Simulation summary

With PBEsol, we obtain for AlB2-type MnB2 [P6/mmm] (+1.5% uniaxial strain along [1-100]) a net magnetic moment of 0.0 μB/atom. Experimentally, unstrained MnB2 (P6/mmm) has a saturation moment per atom of 0.19 μB (per Mn atom, corrected for Mn3B4 impurity).
Calculations on monoclinic BaSrRuCdO6 [No. 8] with r²SCAN yield a net magnetic moment of 0.2 μB/atom.
Calculations on NiGa2O4 [P-3m1] with TASK yield a net magnetic moment of 0.3 μB/atom.
With r²SCAN, we obtain for SrGdAu2Ga2 [P-3m1] a net magnetic moment of 1.2 μB/atom.
With HISS, we obtain for orthorhombic MnFeB2 [No. 38] (+4.5% biaxial strain parallel to (001), zero out-of-plane strain) a net magnetic moment of 1.5 μB/atom. As measured, unstrained MnFeB2 (alloy, Pnma) has a saturation moment per atom of 0.6816 μB (magnetometry).
Calculations on tetragonal Ba2VO4 [No. 139] (+2% biaxial strain parallel to (100)) with r²SCAN yield a net magnetic moment of 0.1 μB/atom.
Calculations on tetragonal Fe2PdPt [No. 119] with PBEsol+SOC yield a net magnetic moment of 1.6 μB/atom.
Calculations on tetragonal VFe2Rh [No. 139] with BEEF-vdW (remark: doubtful) yield a net magnetic moment of 1.0 μB/atom.
Calculations on HfVI6 [P-31m] with rVV10 (remark: not the ground state) yield a net magnetic moment of 0.4 μB/atom.
With MS-B86bl, we obtain for cubic NbMn4Pb [No. 216] a net magnetic moment of 1.0 μB/atom.
With PBEsol, we obtain for tetragonal Fr2MnI5Cl [No. 107] a net magnetic moment of 0.3 μB/atom.
With TPSS, we obtain for Ni2SiO4 [Fd-3m] (+1.5% biaxial strain in the (111) plane) a net magnetic moment of 0.6 μB/atom.
With optB88-vdW, we obtain for cubic TiCu3 [No. 221] a net magnetic moment of 0.3 μB/atom.
Calculations on tetragonal IrCo2Ga3 [No. 123] with HSE06 yield a net magnetic moment of 0.4 μB/atom.
With HSE06, we obtain for tetragonal NbAl2Mn3 [No. 123] (cell parameters taken from HfAl2Mn3) a net magnetic moment of 1.7 μB/atom.
With r2SCAN+rVV10, we obtain for cubic NbCuCo4 [No. 216] a net magnetic moment of 0.9 μB/atom.